First-principles data

monoclinic SiGe5N8 (space group Pm) (-1.5% biaxial strain in the (001) plane) was studied in PET-OMat-S (machine-learned potential), where its volume equals 12.1 Å³ per atom.
tetragonal GeZrTi2O8 (space group P-4m2) was studied in MACE-MPA-0 (machine-learned potential), where its formation energy equals -2.73 eV per atom.
CuZn (space group R-3m) (+0.75% biaxial strain in the (0001) plane) was studied in MACE-MPA-0 (machine-learned potential), where its volume equals 13.2 Å³ per atom. In the lab, unstrained CuZn (Pm-3m) shows a volume of 12.77 Å³/atom (diffraction).
rhombohedral ZrSn3S8 (space group R-3m) (+1.6% uniaxial strain along [0001], other dimensions held) was studied in AM05, where its electron effective mass equals 0.49 electron masses.